When Tl$_3$Al (No. 123) is calculated with r2SCAN, the computed VBM–CBM gap is 0.00 eV.
We ran PBE+rVV10L on wurtzite-stannite Ag$_2$ZnSnS$_4$ and found that its computed VBM–CBM gap is 0.32 eV.
When inverse perovskite Ba$_3$PbO (-0.8% biaxial strain in the (001) plane) is calculated with RPBE, the computed VBM–CBM gap is 0.00 eV.
We ran HSE06@PBE on an atomically thin sheet of ordered GaSe$_{0.5}$S$_{0.5}$ and found that its computed VBM–CBM gap is 2.87 eV.
We ran LDA on PtOS (P3m1) and found that its computed VBM–CBM gap is 0.50 eV.
We ran HSE06 on rhombohedral BiFeO3 (R3c) and found that its computed VBM–CBM gap is 3.33 eV.
When K$_2$ZrWSe$_6$ (No. 123) is calculated with PBE, the computed VBM–CBM gap is 0.00 eV.
We ran WC on ordered Ga$_{0.6}$Al$_{0.4}$N (No. 119) and found that its computed VBM–CBM gap is 2.36 eV. As measured, Ga0.6Al0.4N (alloy, wurtzite, P63mc) has a band gap of 4.22 eV (film, 295 K, optical transmission).
When ordered SnS0.25Se0.25Te0.5 (Pm) ((001) biaxial strain, ε = -0.8%) is calculated with GW (G₀W₀@PBE), the computed VBM–CBM gap is 0.97 eV.
When MgSnGe$_2$N$_4$ (No. 8) is calculated with PBEsol, the computed VBM–CBM gap is 0.82 eV.
When an atomically thin sheet of PbO (+2% uniaxial strain along a shortest lattice vector) is calculated with PBE+D3(BJ), the computed VBM–CBM gap is 2.71 eV.
When K$_2$TaNbO$_6$ (No. 160) is calculated with PBEsol, the computed VBM–CBM gap is 1.97 eV. Experiment gives KTa0.5Nb0.5O3 (alloy) a band gap of 3.6 eV.
We ran PBEsol on B2 CoFe (+2% biaxial strain in the (001) plane) and found that its computed VBM–CBM gap is 0.00 eV. In the lab, unstrained CoFe (phase not stated) shows a band gap of 0 eV (metallic, no gap).
We ran AM05 on ordered GaAs$_{0.5}$Sb$_{0.5}$ (No. 156) and found that its computed VBM–CBM gap is 0.00 eV. When GaAs0.5Sb0.5 (alloy, F-43m) is measured, the band gap is 0.81 eV.
When Li2CuInAs2 (R3m, No. 160) (under 10 GPa) is calculated with PBE, the computed VBM–CBM gap is 0.00 eV.
We ran LDA on LaScO3 (P3m1) and found that its computed VBM–CBM gap is 3.48 eV. Experiment gives LaScO3 (Pnma) a band gap of 6.0 eV (onset of optical conductivity).
When ZrSn3Se5Te3 (P3m1) is calculated with rev-vdW-DF2, the computed VBM–CBM gap is 0.00 eV.
We ran r2SCAN on beta-quartz SiO$_2$ (-0.5% uniaxial strain along [11-20]) and found that its computed VBM–CBM gap is 6.29 eV. Experiment gives unstrained SiO2 (phase not stated) a band gap of 9.0 eV (300 K).
When 2H-CdI2 (P-3m1) is calculated with PBE+D3(BJ), the computed VBM–CBM gap is 2.29 eV. Measurements on it find a band gap of 3.48 eV (an indirect gap, at 77 K, by optical absorption, on a single crystal).
We ran HSE06@PBE on GeF$_2$ (No. 19) (+0.5% biaxial strain in the (100) plane) and found that its computed VBM–CBM gap is 5.16 eV.
When matlockite-type BaFCl (No. 129) is calculated with GW (G₀W₀@PBE), the computed VBM–CBM gap is 8.20 eV.
We ran r2SCAN on PbAl$_2$HfO$_6$ (No. 123) and found that its computed VBM–CBM gap is 2.56 eV.
We ran HSE06 on MgZnSi$_2$O$_6$ (No. 146) and found that its computed VBM–CBM gap is 6.65 eV.
We ran PBE on AlB2-type LuSi$_2$ (+1.5% biaxial strain in the (0001) plane) and found that its computed VBM–CBM gap is 0.00 eV.